DFT results

1. In3PAs2 (space group No. 139): r2SCAN cell length a 3.978 angstrom, length of lattice vector c 16.89 angstrom, ρ 6.527 g/cm3, average nearest-neighbor distance ⟨dNN⟩ 2.778 angstrom
2. wolframite-type ZnMoO4, +3% uniaxial strain along [001]: HSE06 cell length a 4.655 angstrom, lattice parameter b 5.702 angstrom, length of lattice vector c 5.000 angstrom, ρ 5.639 g/cm3, average nearest-neighbor distance ⟨dNN⟩ 1.842 angstrom, distance from oxygen to the closest atom in its first coordination shell 1.755 angstrom; vs experimental value: ZnMoO4 (P2/c): a = 4.698, b = 5.738, c = 4.896 Å (single crystal, 293 K, single-crystal X-ray diffraction, on the paper's own axes); unstrained ZnMoO4 (P-1): density 4.34 g/cm³
3. TiSn2Se6 (space group No. 12): r2SCAN+D3(BJ) cell length a 13.86 angstrom, lattice parameter b 3.737 angstrom, length of lattice vector c 9.068 angstrom, ρ 5.575 g/cm3, average nearest-neighbor distance ⟨dNN⟩ 2.634 angstrom, angle β between the conventional lattice vectors a and c 105.6 deg
4. ZrPb2 (space group No. 11): PBEsol cell length a 4.275 angstrom, lattice parameter b 4.343 angstrom, length of lattice vector c 8.245 angstrom, ρ 11.35 g/cm3, average nearest-neighbor distance ⟨dNN⟩ 3.067 angstrom, mean bond length at the Zr site for 12-fold coordination 3.311 angstrom
5. ordered Mg0.75Zn0.25O (space group No. 187), +2% uniaxial strain along [11-20]: r2SCAN cell length a 3.460 angstrom, length of lattice vector c 8.417 angstrom, ρ 3.787 g/cm3, average nearest-neighbor distance ⟨dNN⟩ 2.013 angstrom, distance from oxygen to the closest atom in its first coordination shell 2.012 angstrom, largest O–ligand distance in the first coordination shell 2.134 angstrom
6. Al2CS (space group No. 115): r2SCAN cell length a 3.441 angstrom, length of lattice vector c 5.124 angstrom, ρ 2.684 g/cm3, average nearest-neighbor distance ⟨dNN⟩ 2.066 angstrom, distance from sulfur to the closest atom in its first coordination shell 2.346 angstrom, largest S–ligand distance in the first coordination shell 2.346 angstrom
7. ZrNi2Si2 (space group No. 69): r2SCAN cell length a 5.304 angstrom, lattice parameter b 5.307 angstrom, length of lattice vector c 9.637 angstrom, ρ 6.484 g/cm3, average nearest-neighbor distance ⟨dNN⟩ 2.381 angstrom, mean bond length at the Zr site for 16-fold coordination 2.975 angstrom
8. RuGa2 (space group No. 70): r2SCAN cell length a 4.728 angstrom, lattice parameter b 8.189 angstrom, length of lattice vector c 8.684 angstrom, ρ 9.503 g/cm3, average nearest-neighbor distance ⟨dNN⟩ 2.558 angstrom, distance from ruthenium to the closest atom in its first coordination shell 2.558 angstrom; vs experimental value: a = 8.19, c = 8.712 Å (orthorhombic TiSi2 type, ceramic, powder XRD, on the paper's own axes)
9. Zr6NiGa2 (space group P-62m), at 6 GPa: r2SCAN cell length a 7.701 angstrom, length of lattice vector c 3.328 angstrom, ρ 7.242 g/cm3, average nearest-neighbor distance ⟨dNN⟩ 2.738 angstrom, distance from zirconium to the closest atom in its first coordination shell 2.571 angstrom, largest Zr–ligand distance in the first coordination shell 3.328 angstrom
10. NaMnSb (space group No. 129): HSE06 cell length a 4.756 angstrom, length of lattice vector c 7.208 angstrom, ρ 4.068 g/cm3, average nearest-neighbor distance ⟨dNN⟩ 2.938 angstrom, distance from manganese to the closest atom in its first coordination shell 2.832 angstrom, largest Mn–ligand distance in the first coordination shell 2.832 angstrom; vs experimental value: a = 4.447 Å (powder, 24 K, neutron diffraction), density 4.39 g/cm³ (Cu2Sb type, measured density)
11. BFCl2 (space group No. 63), at 1.5 GPa: HSE06+D3 cell length a 5.865 angstrom, lattice parameter b 5.256 angstrom, length of lattice vector c 10.56 angstrom, ρ 2.055 g/cm3, average nearest-neighbor distance ⟨dNN⟩ 1.523 angstrom, distance from boron to the closest atom in its first coordination shell 1.319 angstrom
12. LaCu4In (space group No. 216): r2SCAN cell length a 7.361 angstrom, ρ 8.458 g/cm3, average nearest-neighbor distance ⟨dNN⟩ 2.730 angstrom
13. LaRuCo2 (space group No. 12): r2SCAN cell length a 7.231 angstrom, lattice parameter b 4.175 angstrom, length of lattice vector c 5.581 angstrom, ρ 7.822 g/cm3, average nearest-neighbor distance ⟨dNN⟩ 2.530 angstrom, mean bond length at the Ru site for 6-fold coordination 2.430 angstrom
14. NiP2 (space group No. 58): r2SCAN cell length a 4.361 angstrom, lattice parameter b 5.449 angstrom, length of lattice vector c 3.463 angstrom, ρ 4.869 g/cm3, average nearest-neighbor distance ⟨dNN⟩ 2.207 angstrom; vs experimental value: NiP2 (C2/c): density 4.576 g/cm³ (x-ray)
15. Pb3CdSSe3 (space group Imm2), +1% biaxial strain in the (001) plane: r2SCAN+rVV10 cell length a 4.143 angstrom, lattice parameter b 8.635 angstrom, length of lattice vector c 12.20 angstrom, ρ 7.632 g/cm3, average nearest-neighbor distance ⟨dNN⟩ 2.774 angstrom, distance from lead to the closest atom in its first coordination shell 2.686 angstrom
16. NaHClBr (space group Cm), +0.75% biaxial strain in the (100) plane: r2SCAN cell length a 7.550 angstrom, lattice parameter b 4.427 angstrom, length of lattice vector c 6.727 angstrom, ρ 2.249 g/cm3, average nearest-neighbor distance ⟨dNN⟩ 1.904 angstrom